Calculated properties

PtBaSeO6 in P312 by PBEsol => bulk modulus K 110 GPa
hexagonal delafossite CuYO2, +0.8% biaxial strain in the (10-10) plane by r2SCAN => lowest ω_opt(Γ) (< 0 if imaginary) 40.29 cm-1, Tr(κ_L)/3 at 300 K 22.66 W/m-K, phonon thermal conductivity perpendicular to the c-axis at 300 K 19.08 W/m-K, c-axis lattice thermal conductivity at 300 K 29.84 W/m-K, mean κ_lat of the monoisotopic crystal at T = 300 K 23.06 W/m-K
Te3Se5O18 in R3 by OFR2 => calculated energy gap 1.67 eV
eta-Ti3N2, at 5 GPa by MACE-MPA-0 (machine-learned potential) => atomic volume 11.0 A^3/atom
AlIrTa in Imma by PET-OMat-S (machine-learned potential) (remark: without LO-TO splitting) => highest-frequency Γ mode without LO–TO splitting 521 cm-1
Ga5PAs3Sb in R3m by HSE06 => atomic volume 23.6 A^3/atom
Au2K3Br in P4/mmm by PBEsol (remark: doubtful: the gap is so narrow that the bands may be inverted) => electron band mass 0.29 m₀
Hg6S5Se in P31m, on the lattice of Cd6S5Se by mBEEF => calculated energy gap 0.00 eV
CsKGa2S4 in I422 by HSE06 (remark: doubtful: it includes the strain energy of another functional's geometry) => ΔE_mix vs. I4/mcm KGaS2 and I4/mcm CsGaS2 6.693 meV atom⁻¹
GeCl3 in R-3 by r2SCAN+D3(BJ) => lowest ω_opt(Γ) (< 0 if imaginary) 35.56 cm-1
SnTi2CaSrO8 in Cm by PBEsol => static k value 38.9
Zr4P2SeS3 in Pm by r2SCAN+D3(BJ) => mean interatomic distance between sulfur and its 3 nearest neighbouring atoms 2.565 angstrom, mean interatomic distance between selenium and its 3 nearest neighbouring atoms 2.682 angstrom
SnPd3Se5 in R3 by HSE06 => enthalpy of formation -0.33 eV atom⁻¹
Cd5ZnTe6 in R3 by r2SCAN (remark: doubtful) => mean electronic dielectric constant ε_∞ 7.406, long-wavelength index of refraction (isotropic average) 2.721
open-framework Si (Si24) in Cmcm by GFN1-xTB (tight binding) => atomic volume 23.7 A^3/atom; vs observed: Si (Fd-3m): volume 20.02 Å³/atom (diffraction)
Sn3CuBa in I4mm, +0.5% biaxial strain in the (100) plane by PBEsol => lowest ω_opt(Γ) (< 0 if imaginary) 65.56 cm-1
Bi2RbCsS4 in C2 by PET-OMat-S (machine-learned potential) => lowest ω_opt(Γ) (< 0 if imaginary) 35.67 cm-1
Sr4MgTe5 in I4/mmm by PBEsol => electron band mass 0.35 m₀
Pd5NiV2 in I4/mmm by PBEsol => ΔE_mix vs. Pm-3m VPd3 and Pm-3m VNi3 31.60 meV atom⁻¹, Poisson's ratio (Voigt–Reuss–Hill average) 0.299, speed of sound (longitudinal, polycrystalline) 5.725 km/s, transverse sound velocity v_t of the polycrystalline aggregate 3.067 km/s, Debye temperature from elastic constants 426.6 K
PdY in Cmcm, -1.2% uniaxial strain along [010] by r2SCAN => a-axis length 3.737 angstrom, length of lattice vector b 10.33 angstrom, lattice constant c 4.603 angstrom, crystal density 7.298 g/cm^3, mean nearest-neighbor separation 2.871 angstrom, shortest bond length from Pd to its first coordination sphere 2.871 angstrom
ordered ZnTe0.5Se0.5 in P-4m2 by B1WC => calculated energy gap 1.81 eV; vs observed: ZnTe0.5Se0.5 (alloy, F-43m): band gap 2.3 eV
Zn2Pt2Ge in P-3m1 by BLYP (remark: doubtful: it relaxed to a cell whose proportions differ from the given one's by over 8%) => calculated energy gap 0.00 eV
TlLa2NaTe4 in P2/m by AM05 => enthalpy of formation -1.22 eV atom⁻¹
Hf3TiSSe7 in P3m1 by r2SCAN+D3(BJ) => enthalpy of formation -1.52 eV atom⁻¹